| Formula | Symmetry | Method | Average volume per atom [Å³ per atom] | experiment |
|---|---|---|---|---|
| wollastonite-type CaGeO3 | - | HSE06 | 14.6 | volume = 14.31 Å³/atom (diffraction) |
| Bi7Ru16AsO48 | Cm | r2SCAN | 12.7 | - |